Simulation summary

Calculations on PbSnSeTe (No. 123) (-1.5% [100] uniaxial strain) with AM05 yield a cell volume per atom of 30 A^3/atom.

With PBEsol, we obtain for PbSn4Se5 (No. 139) (+2.4% equibiaxial strain in (001)) a cell volume per atom of 28 A^3/atom.

With PET-OMat-S (machine-learned potential), we obtain for PtNi3Al4 (No. 123) a cell volume per atom of 13 A^3/atom.

With PBEsol, we obtain for anatase-type zirconium oxide (-1.5% equibiaxial strain in (001)) a cell volume per atom of 14 A^3/atom. Measurements on unstrained ZrO2 (P21/c) find a volume of 11.72 Å³/atom (diffraction).

Calculations on Pt3Fe (No. 123) (+3.6% equibiaxial strain in (001)) with MEAM (force field) yield a cell volume per atom of 14 A^3/atom. Measurements on unstrained Pt3Fe (Pm-3m) find a volume of 14.42 Å³/atom (diffraction).

Calculations on Cs2FI (No. 166) with PBE yield a cell volume per atom of 42 A^3/atom.

With PET-MAD-S 1.6 (machine-learned potential), we obtain for TaMo6 (No. 69) (+3% [010] uniaxial strain) a cell volume per atom of 16 A^3/atom.

With PBE, we obtain for Mn6FeNi7 (P4/mmm) a cell volume per atom of 12 A^3/atom.

With MEAM (force field), we obtain for C5Si7 (P3m1) (at 6 GPa) a cell volume per atom of 11 A^3/atom.

With PBEsol, we obtain for WMo3N4 (No. 12) (+3% [010] uniaxial strain) a cell volume per atom of 10 A^3/atom.

Calculations on W2SSe3 (P3m1) (-1% uniaxial strain along [1-100]) with PBE+D3(BJ) yield a cell volume per atom of 19 A^3/atom.

With PBEsol, we obtain for Mn2CoAuGe2 (No. 187) (remark: not the ground state) a cell volume per atom of 14 A^3/atom.

Calculations on MoWS4 (No. 187) with GFN1-xTB (tight binding) (remark: doubtful: it relaxed to a cell whose proportions differ from the given one's by over 8%) yield a cell volume per atom of 17 A^3/atom.

With r2SCAN+D3(BJ), we obtain for InGaPAs (No. 160) a cell volume per atom of 24 A^3/atom.

Calculations on IrO2 (P42/mnm) with PBEsol yield a cell volume per atom of 10 A^3/atom. In the lab, it shows a volume of 10.68 Å³/atom (diffraction).

Calculations on In5GaN6 (No. 8) (+1.6% [001] uniaxial strain) with LDA yield a cell volume per atom of 14 A^3/atom.